rock-salt ErP: theory against experiment

Lattice constant a
- calculated, PBE: 5.644 Å
- calculated, PBEsol: 5.54 Å
- experiment: 5.606 Å (NaCl type)
- experiment: 5.6 Å (powder)

Density
- calculated, r2SCAN: 7.48 g/cm³
- calculated, PBEsol: 7.742 g/cm³
- experiment: 7.472 g/cm³ (X-ray)